Calculated properties

Formula & Symmetry & System & Method & Remark & Result & lab value \\
\hline
Nb$_{2}$GaLuO$_{8}$ & No. 8 & - & SevenNet-l3i5 (machine-learned potential) & - & formation energy from the elements -2.64 eV atom⁻¹ & - \\
Ge$_{3}$C & No. 186 & - & rev-vdW-DF2 & - & density of states N(E) averaged over approximately E$_{F}$ ± 0.2 eV 0.177 states/eV per atom & - \\
Ca$_{3}$SiO & No. 74 & biaxially strained by +2% in the (001) plane & PET-MAD-S 1.6 (machine-learned potential) & - & cell volume per atom 21.3 Å³ per atom & unstrained Ca3SiO (Pnma): volume 20.98 Å³/atom (diffraction) \\
Al$_{4}$N$_{2}$PSb & No. 8 & - & SevenNet-l3i5 (machine-learned potential) & - & cell volume per atom 15.4 Å³ per atom & - \\
RbAg2RhF6 & R-3 & +1.6% biaxial strain in the (11-20) plane & r2SCAN meta-GGA & - & static relative permittivity 6.2 & - \\
Al$_{3}$GaAs$_{3}$Sb & No. 156 & biaxially strained by -2.4% in the (0001) plane & HSE06 hybrid DFT & - & lowest zone-centre optic mode frequency (negative when imaginary) 46.17 cm⁻¹ & - \\
SnBePbMgTe$_{4}$ & No. 10 & - & DFT (PBEsol) & - & lowest zone-centre optic mode frequency (negative when imaginary) -96.77 cm⁻¹ & - \\
ZnPt$_{4}$La & No. 65 & - & DFT (PBEsol) & - & cell volume per atom 17.9 Å³ per atom & - \\
TiN & No. 187 & - & TPSS & - & density of states N(E) averaged over approximately E$_{F}$ ± 0.2 eV 0.666 states/eV per atom; mean Fermi speed 2.739 10⁵ m/s; spin polarization P close to the Fermi level 34.33 %; largest single-site spin moment (m$_{max}$) 0.378 μB; E − E$_{rocksalt}$ 344.8 meV per atom & - \\
Ag2HgSnS4 & I-42m & - & r²SCAN+D3(BJ)-ATM & - & calculated E$_{gap}$ 0.31 eV & Ag2HgSnS4 (orthorhombic): band gap 1.45 eV (77 K) \\
Ag$_{2}$Ba$_{2}$S$_{2}$Se & No. 12 & - & SevenNet-l3i5 (machine-learned potential) & - & shear modulus (VRH average) 16.71 GPa; Young's modulus (Voigt–Reuss–Hill average) 44.22 GPa; Poisson's ratio (Voigt–Reuss–Hill average) 0.323; longitudinal wave speed c$_{L}$ in a polycrystal 3.512 km/s; v$_{t}$ (polycrystal) 1.797 km/s; Debye temperature (elastic) 195.0 K & - \\
SiC & P-6m2 & - & TPSS & doubtful: it includes the strain energy of another functional's geometry & energy per atom referenced to the P63mc structure 1335 meV per atom & - \\
WSbO$_{4}$ & No. 30 & - & HSE06 hybrid DFT & - & formation energy from the elements -1.56 eV atom⁻¹ & - \\
MgCa$_{2}$Ba & No. 123 & - & vdW-DF-cx & - & cell volume per atom 40.1 Å³ per atom & - \\
GaNiLa$_{2}$ & No. 123 & - & PBEsol+DMFT & - & maximum long-time d-shell magnetic moment in the paramagnetic phase 0.131 μB; highest instantaneous on-site magnetic moment of the d electrons 1.029 μB; quasi-particle mass in units of the bare band mass 1.155 & - \\
Tl2Ga2S3Te & P3m1 & at 2 GPa & evGW0@r²SCAN & - & calculated minimum direct energy gap 0.707 eV & - \\
Mg6GeO8 & Fm-3m & -3% biaxial strain in the (001) plane & PET-OMAD-S (machine-learned potential) & - & strain energy 17.69 meV per atom; mean in-plane stress σ$_{∥}$ (positive = tensile) -10.16 GPa & - \\
BaSbAs & No. 156 & - & DFT (PBEsol) & - & formation energy from the elements -0.74 eV atom⁻¹ & - \\
GaPSSe$_{3}$ & No. 1 & - & r2SCAN meta-GGA & - & lowest zone-centre optic mode frequency (negative when imaginary) 60.27 cm⁻¹; mean clamped-ion dielectric constant 6.064; n$_{avg}$ (long-wavelength limit, mean over directions) 2.463 & - \\
Zn$_{4}$MgSr & No. 191 & - & HSE06 hybrid DFT & - & cell volume per atom 21.4 Å³ per atom & - \\
Rh$_{5}$Sb$_{3}$ & No. 65 & - & HISS & - & cell volume per atom 15.9 Å³ per atom & - \\
Pt$_{3}$V & No. 221 & - & HSE06 hybrid DFT & - & cell volume per atom 14.9 Å³ per atom & volume 14.59 Å³/atom (diffraction) \\
InFe$_{3}$ & No. 221 & - & MACE-MPA-0 (machine-learned potential) & - & bulk elastic modulus 149 GPa & - \\
MoCo$_{2}$Si$_{3}$ & No. 115 & - & PET-OMat-S (machine-learned potential) & - & shear modulus (VRH average) 83.59 GPa; Young's modulus (Voigt–Reuss–Hill average) 217.8 GPa; stiffness matrix element C11 303.7 GPa; stiffness matrix element C12 108.4 GPa; stiffness matrix element C13 135.3 GPa; stiffness matrix element C33 291.1 GPa & - \\
GaCu$_{2}$Ag & No. 123 & - & DFT (PBEsol) & - & formation energy from the elements -0.03 eV atom⁻¹ & - \\
Si6MoWCo4 & I4/mmm & - & revTPSS & - & calculated E$_{gap}$ 0.00 eV & - \\
L10 GaTi & - & - & MS-PBEl & - & density of states N(E) averaged over approximately E$_{F}$ ± 0.2 eV 0.630 states/eV per atom; mean Fermi speed 4.633 10⁵ m/s & - \\
RhV$_{3}$ & No. 223 & - & DFT-LDA & - & calculated E$_{gap}$ 0.00 eV & band gap 0 eV (A15, a metal, no gap) \\
WVZr$_{2}$ & No. 166 & - & DFT (PBEsol) & - & density of states N(E) averaged over approximately E$_{F}$ ± 0.4 eV 1.391 states/eV per atom; shear modulus (VRH average) 39.78 GPa; Young's modulus (Voigt–Reuss–Hill average) 109.2 GPa; stiffness matrix element C11 197.9 GPa; stiffness matrix element C12 115.8 GPa; stiffness matrix element C13 115.5 GPa & - \\
TaMg$_{2}$N$_{3}$ & No. 15 & - & r2SCAN meta-GGA & - & lowest zone-centre optic mode frequency (negative when imaginary) 118.5 cm⁻¹; κ$_{l}$,avg (300 K) 22.75 W/(m·K); average lattice thermal conductivity of the isotopically pure crystal at 300 K 22.94 W/(m·K) & - \\
Ba2Cu2STeSe & Cm, #8 & - & HSE06 hybrid DFT & - & calculated E$_{gap}$ 1.84 eV & - \\
BiSeI & No. 12 & - & rVV10 & - & lowest zone-centre optic mode frequency (negative when imaginary) 34.40 cm⁻¹ & - \\